DFT results

mBJ predicts that ScZnInO4 [R3m] has a CBM effective mass of 0.40 m_e. PET-OMAD-S (machine-learned potential) predicts that rhombohedral germanium telluride has a C44 of 41.28 GPa, a Poisson's ratio (Voigt–Reuss–Hill average) of 0.221, a polycrystalline P-wave velocity of 3.471 km/s, a transverse sound velocity v_t of the polycrystalline aggregate of 2.079 km/s and a Debye temperature from elastic wave velocities of 230.8 K. Experimentally, GeTe (R3m) has a Poisson's ratio of 0.27 (resonant ultrasound spectroscopy at room temperature), a longitudinal speed of sound of 3437 m/s, a transverse speed of sound of 1.8 km/s (polycrystal, resonant ultrasound spectroscopy) and a Debye temperature of 205 K (trigonal, distorted NaCl, calorimetric, three-dimensional Debye fit, 50 K to room temperature).